DFT results

Within RPBE, MnCo2Ge [Fm-3m] is found to have a net magnetization of 1.3 Bohr magnetons per atom. When it is measured, the saturation moment per atom is 1.28 μB.

Cu2Sb-type AlGeMn (uniaxial strain ∥ [001]: -1%) was studied in DFT-PBEsol, where its net magnetization equals 0.6 Bohr magnetons per atom. As measured, AlGeMn (P4/nmm) has a net moment of 0.567 μB/atom (extrapolated to 0 K, by magnetisation measurements, on a single crystal).

Within DFT-PBE, Au2Ni4Si7 [No. 12] is found to have a net magnetization of 0.0 Bohr magnetons per atom.

Within DFT-PBEsol, CrHgS4Sr2 [No. 123] is found to have a net magnetization of 0.0 Bohr magnetons per atom.

Fe3Co [Cmmm] (+1.6% uniaxial strain along [100], other dimensions held) was studied in DFT-PBEsol, where its net magnetization equals 2.3 Bohr magnetons per atom. As measured, unstrained Fe0.75Co0.25 (alloy, Im-3m) has a saturation moment per atom of 2.45 μB (magnetization).

AlCoFe2 [No. 123] was studied in PW91, where its net magnetization equals 1.4 Bohr magnetons per atom.

Within DFT-PBE, PtSiV [No. 216] (lattice fixed to that of VCoSi) is found to have a net magnetization of 0.3 Bohr magnetons per atom.

cobalt blue (Al2CoO4) (ε = -3.6% along [110], all other strain components zero) was studied in DFT (LDA), where its net magnetization equals 0.0 Bohr magnetons per atom.